{"formula": "PtZn3", "sg": "P4/mmm, No. 123", "xc": "DFT (LDA)", "density of states N(E) averaged over approximately E_F ± 0.2 eV [states/eV per atom]": 0.278, "Fermi-surface average of v_F [10⁵ m/s]": 8.761}
{"formula": "CsNO3", "sg": "Pmmn, No. 59", "case": "biaxially strained by +1% in the (100) plane", "experiment": "unstrained CsNO3 (P31): volume = 17.70 Å³/atom (diffraction)", "xc": "DFT-PBEsol", "average volume per atom [A^3/atom]": 17.5}
{"formula": "VPt", "sg": "P4/mmm, No. 123", "case": "uniaxial [001] strain of -1%", "experiment": "unstrained VPt (P4/mmm): volume = 14.08 Å³/atom (diffraction)", "xc": "hybrid DFT (HSE06)", "average volume per atom [A^3/atom]": 13.8}
{"formula": "Ba2ScAsO6", "sg": "Fm-3m", "xc": "SOGGA", "E_f [eV/atom]": -2.69}
{"formula": "ordered Ta4Al0.5Ga0.5Ge", "sg": "P422, No. 89", "case": "(001)-plane biaxial strain: +2.4%, cell clamped out of plane", "xc": "HISS+SOC", "density of states N(E) averaged over approximately E_F ± 0.4 eV [states/eV per atom]": 0.397, "strain energy E_s [meV/atom]": 30.17, "mean in-plane normal stress in the tension-positive convention [GPa]": 11.40}
{"formula": "ScPdP", "sg": "F-43m, No. 216", "xc": "DFT (r2SCAN)", "electron effective mass m* [m_0]": 0.98}
{"formula": "ordered Sr0.5Ca1.5Zn", "sg": "P4mm, No. 99", "xc": "BLYP", "density of states N(E) averaged over approximately E_F ± 0.2 eV [states/eV per atom]": 0.739, "modulus of rigidity (Hill average) [GPa]": 15.43, "Young's modulus E in the Hill approximation [GPa]": 38.99, "elastic tensor component C11 [GPa]": 49.75, "elastic tensor component C12 [GPa]": 14.93, "elastic tensor component C13 [GPa]": 19.77}
{"formula": "Ga6N5As", "sg": "P31m, No. 157", "xc": "N12", "average volume per atom [A^3/atom]": 12.7}
{"formula": "NiB4", "sg": "R-3m", "xc": "DFT (r2SCAN)", "density of states N(E) averaged over approximately E_F ± 0.2 eV [states/eV per atom]": 0.159}
{"formula": "NbCr2C2", "sg": "R-3m", "case": "+1.5% uniaxial strain along [1-100], other dimensions held", "xc": "DFT (r2SCAN)", "softest optical mode frequency at q = 0 (negative if unstable) [cm⁻¹]": 130.1}
{"formula": "CaAg2", "sg": "Imma", "experiment": "a = 4.68, b = 7.26, c = 8.14 Å (diffraction, on the paper's own axes)", "xc": "DFT (r2SCAN)", "crystal density [g/cm³]": 6.145, "mean nearest-neighbor separation [Å]": 2.902, "a [Å]": 4.678, "lattice constant b [Å]": 7.283, "cell length c [Å]": 8.116, "mean Ag-site bond distance (CN = 4) [Å]": 2.776}
{"formula": "ordered Sc0.5In0.5N", "sg": "C2/m, No. 12", "xc": "DFT-PBEsol", "total (electronic + ionic) dielectric constant": 46.7}